First-principles data

[r²SCAN] orthorhombic SrYCuS₃ (No. 63): static dielectric constant = 14.3
[PBEsol] monoclinic SrCa₅S₆ (No. 12): static dielectric constant = 11.9
[PBEsol] tetragonal InAl₄Sb₅ (No. 119), -2.4% biaxial strain in the (001) plane, other dimensions held (remark: doubtful): static dielectric constant = 13.6
[r²SCAN] YInGaAlP4 (Pm): static dielectric constant = 12.0
[r²SCAN] beta-gallium oxide (No. 12), -1% biaxial strain in the (001) plane: static dielectric constant = 10.8; vs experimental value: unstrained Ga2O3 (C2/m): static permittivity = 10 (approximate)
[r²SCAN] NaLaScNbO6 (R3): static dielectric constant = 17.5
[PBEsol] orthorhombic Mg₂CdHgS₂Se₂ (No. 25) (remark: doubtful): static dielectric constant = 10.4
[PBEsol] Sr3SSe2 (P-3m1), at 1 GPa: static dielectric constant = 11.2
[PBEsol] monoclinic Na₂YSbS₄ (No. 10): static dielectric constant = 35.7
[PBEsol] orthorhombic strontium hafnate (No. 63), -1.5% biaxial strain in the (010) plane: static dielectric constant = 33.7; vs experimental value: unstrained SrHfO3 (orthorhombic perovskite, Pnma): static permittivity = 26.2 (300 K, parallel-plate capacitance)
[PBEsol] monoclinic KNaLi₂Be₄P₄ (No. 12): static dielectric constant = 14.5
[PBEsol] LiVF6 (C2/m), +2.4% uniaxial strain along [001] (remark: doubtful: two programs disagree under PBEsol): static dielectric constant = 8.2